Simulation summary

Compound; Space group; Case; Functional; Remark; Result; expt.
InAl3P2As2; R3m, No. 160; pressure: 4 GPa; DFT-PBEsol; without LO-TO splitting; highest-frequency Γ mode without LO–TO splitting 469 cm⁻¹; -
Ba6Se3TeS2; C2/m; -2% biaxial strain in the (001) plane; DFT-r2SCAN; -; calculated bandgap energy 2.11 eV; -
Co2NiGa3; P4/mmm, No. 123; -; DFT-HSE06; -; volume 11.6 A^3/atom; -
In2Te; C2/m, No. 12; -; DFT-PBEsol; -; DOS near EF (about ±0.2 eV) 0.411 states/eV per atom; -
Li2KI3; P-4m2; at 4 GPa; DFT-r2SCAN; without LO-TO splitting; highest-frequency Γ mode without LO–TO splitting 425 cm⁻¹; -
SrCu2O4; I41/a, No. 88; -; DFT-HSE06; -; CBM effective mass 3.24 m_e; -
NaTbO2; I41/amd, No. 141; under biaxial strain of -1% in the (001) plane; PBEsol+SOC; -; net magnetic moment μ 1.48 μ_B/atom; -
Zn4SSe2Te; P-4m2, No. 115; -; Stillinger-Weber (force field); without LO-TO splitting; highest-frequency Γ mode without LO–TO splitting 423 cm⁻¹; -
RbTaSe2; P-6m2; -; WC; -; volume 23.1 A^3/atom; -
In4SeS3; Cm, No. 8; +1% biaxial strain in (100), no Poisson relaxation; r2SCAN50; -; calculated Eg^dir 3.509 eV; -
Fe5As; Cmmm; -; PBEsol+DMFT; -; "largest persistent d-electron local moment in the paramagnet 2.040 μB; maximum equal-time d-shell moment 2.443 μB"; -
zinc-blende BeS; F-43m; -0.5% biaxial strain in the (111) plane; GLLB-SC; -; calculated Eg^dir 7.452 eV; -
Hf2WIn; P4/mmm, No. 123; -; vdW-DF3-opt2; -; "DOS near EF (about ±0.2 eV) 0.522 states/eV per atom; average vF 4.551 10⁵ m/s"; -
Ni5Au; P4/mmm, No. 123; -; DFT-r2SCAN; without LO-TO splitting; highest-frequency Γ mode without LO–TO splitting 277 cm⁻¹; -
Rb3AuCl2; Immm, No. 71; -; DFT-r2SCAN; -; calculated Eg^dir 3.641 eV; -
Zr3C2; R-3c, No. 167; -; PET-OMAD-S (machine-learned potential); without LO-TO splitting; highest-frequency Γ mode without LO–TO splitting 560 cm⁻¹; -
Hf2PdN; R3m, No. 160; -; PET-OMAD-S (machine-learned potential); -; volume 14.8 A^3/atom; -
InGa3SbAs3; Amm2, No. 38; pressure: 2 GPa; DFT-r2SCAN; -; "maximum first-shell bond length around gallium 2.619 Å; volumetric change -2.928 %"; -
Hg3NCl3; Pm, No. 6; -; DFT-HSE06; -; "mass density 6.702 g/cm^3; average nearest-neighbor distance ⟨dNN⟩ 2.349 Å; cell parameter a 6.519 Å; b-axis lattice constant 4.031 Å; c 6.810 Å; lattice angle β of the conventional cell 90.82 °"; -
TiNbGaAl; Pmmm; +1% biaxial strain in the (100) plane; DFT-r2SCAN; -; "cell parameter a 3.852 Å; b-axis lattice constant 4.044 Å; c 4.129 Å; mass density 6.132 g/cm^3; average nearest-neighbor distance ⟨dNN⟩ 2.792 Å; minimum first-shell distance around Al 2.792 Å"; -
K2MgSiS4; I-42m; -; DFT-r2SCAN; -; "harmonic mean of the directional hole effective masses 1.408 m_e; largest normal-mode wavenumber at the simulation cell's Brillouin-zone center 512.6 cm⁻¹"; -
HfSnO4; Cmmm, No. 65; under biaxial strain of -2.25% in the (100) plane; DFT-r2SCAN; -; volume 11.9 A^3/atom; -
Sc2In2Ga3N7; R3m; -; DFT-HSE06; -; CBM effective mass 0.31 m_e; -
TiVCu2Ge4; P4mm, No. 99; -; PET-OMAD-S (machine-learned potential); -; "elastic stiffness constant C44 83.72 GPa; polycrystalline Poisson's ratio ν (Hill average) 0.282; polycrystalline longitudinal sound velocity 5.334 km s⁻¹; transverse sound velocity vt of the polycrystalline aggregate 2.937 km s⁻¹; Debye temperature (elastic) 403.4 K"; -
Cu4SiGeTe6; Cm, No. 8; -; SevenNet-0 (machine-learned potential); -; "transverse sound velocity vt of the polycrystalline aggregate 1.217 km s⁻¹; Debye temperature (elastic) 137.0 K"; -
MgPb4Te4Se; C2/m, No. 12; -; DFT (LDA); -; volume 29.8 A^3/atom; -
Mg2Sc2Ni; I4/mmm, No. 139; under biaxial strain of +2% in the (001) plane; DFT-HSE06; -; DOS near EF (about ±0.2 eV) 0.397 states/eV per atom; -
MnP-type nickel germanide; -; uniaxial strain ∥ [001]: +1%; DFT (LDA); -; volume 12.7 A^3/atom; unstrained NiGe (Pnma): volume 13.40 Å³/atom (diffraction)
Cs2LiAgThO4; Cm; -; r2SCAN+D4; -; calculated Eg^dir 3.324 eV; -
MnCo4Al2In; Pmmm; -; SevenNet-l3i5 (machine-learned potential); -; min. optical phonon freq. at Γ (imag. as negative) 68.82 cm⁻¹; -
Cs2K3ClI4; Immm, No. 71; -; MACE-MPA-0 (machine-learned potential); -; Debye temperature (elastic) 114.2 K; -
Ta4SnC2As; P-6m2, No. 187; -; DFT-r2SCAN; -; DOS near EF (about ±0.2 eV) 0.377 states/eV per atom; -